ilmenite-type SnTiO₃ in R3̄, two-dimensional crystal, 2-layer slab by HISS → calculated smallest direct gap 2.997 eV
rock-salt SnTe by r2SCAN0 → calculated widest gap near the Fermi level 0.898 eV, calculated gap between filled and empty levels 0.898 eV; vs lab value: band gap 0.2 eV
AlSiO₃ in P3̄1m, (101̄0) slab, film 12.3 angstroms in thickness by HISS → calculated smallest direct gap 5.902 eV
Ba₂ScRuO₆ in Fm3̄m by HSE (remark: not the ground state) → calculated widest gap near the Fermi level 1.889 eV, calculated gap between filled and empty levels 1.889 eV, largest spin moment on one atom 2.112 μB; vs lab value: ordered moment 2.04 μB (for Ru, 3 K, neutron powder diffraction)
BaZnSi in P6₃/mmc, gallium-for-silicon substitution, doped with 12.5% gallium by HSE → density of states within about 0.4 eV of the Fermi level 0.274 states/eV per atom
InGaAlN₃ in Cc by r²SCAN → formation energy -0.8 eV/atom
Ca₃PtAl₃Sn₂ in P6̄2m, (101̄0) slab, film 6.3 angstroms in thickness by r²SCAN (remark: doubtful) → density of states within about 0.2 eV of the Fermi level 0.716 states/eV per atom
Ni₂Zr₃Ge₄ in C2/m, (010) slab, film 8.0 angstroms in thickness by HSE (remark: doubtful: it includes the strain energy of another functional's geometry) → surface energy 1.7 J/m2
RuPt₈ in I4/mmm by GGA-PBEsol → density of states within about 0.4 eV of the Fermi level 1.512 states/eV per atom
InAl₅ in P4/mmm, (110) slab, film 6.3 angstroms in thickness by GAM → surface energy 1.4 J/m2
TiAu₂Zn₂ in Cmcm, (110) slab, film 8.2 angstroms in thickness by r²SCAN → mean distance to the nearest neighbour 2.610 Å, distance between the film's outermost nuclei 7.024 Å, shortest distance between two atoms 2.554 Å
Ge₆SnSe₈ in R3̄ by r2SCAN+rVV10 → volume 26 Å³/atom
CaYAu₂Ga₄ in Amm2, zirconium-for-calcium substitution, substituted fraction x = 1/4 by HSE → density of states within about 0.4 eV of the Fermi level 0.254 states/eV per atom
SnGe₃Pb₃C₃ in R3m by HSE → density of states within about 0.4 eV of the Fermi level 0.372 states/eV per atom
Pt₈Si in I4/mmm by r²SCAN → volume 15 Å³/atom
TiPdSi in Pnma, gallium-for-silicon substitution, substituted fraction x = 1/16 by r2SCAN+D3(BJ)-ATM → substitution energy 0.8 eV
Sr₅Au₄Ge in P4/mmm, (110) slab, film 10.6 angstroms in thickness by r2SCAN+SOC → density of states within about 0.2 eV of the Fermi level 0.591 states/eV per atom
SnGeBi₂Te₅ in R3m, neutral vacant bismuth site (site 2 of 2), calculated in a cell of 36 atoms by HLE17 → calculated widest gap near the Fermi level 0.693 eV, calculated gap between filled and empty levels 0.000 eV
ZrCuGa in P6̄m2, (112̄0) slab, film 6.2 angstroms in thickness by LDA → calculated band gap 0.0 eV
In₅Al₂Sb₇ in Cm, mercury-for-aluminum substitution (site 1 of 2), substituted fraction x = 1/6 by r²SCAN → lattice constant a 7.911 Å, lattice constant b 4.565 Å, lattice constant c 26.20 Å, mean distance from the doped site to its 4 nearest neighbours 2.827 Å, change in volume per atom 0.515 %
BeCdHgTe₃ in Cm, neutral vacant mercury site, 36-atom cell, μi = μi(pure element) by AM05 (remark: doubtful: it includes the strain energy of another functional's geometry) → formation energy 1.8 eV
Ta₂SnO₆ in C2/m by r²SCAN → calculated smallest direct gap 2.970 eV
Ba₂FeWO₆ in Fm3̄m, gallium-for-iron substitution, substituted fraction x = 1/4 by GGA-PBEsol → density of states within about 0.4 eV of the Fermi level 0.200 states/eV per atom, spin polarisation near the Fermi level -97.17 %, net spin moment of the cell 11 μB, largest spin moment on one atom 3.565 μB
K5RbBr6 in Cm by r²SCAN → formation energy -2.1 eV/atom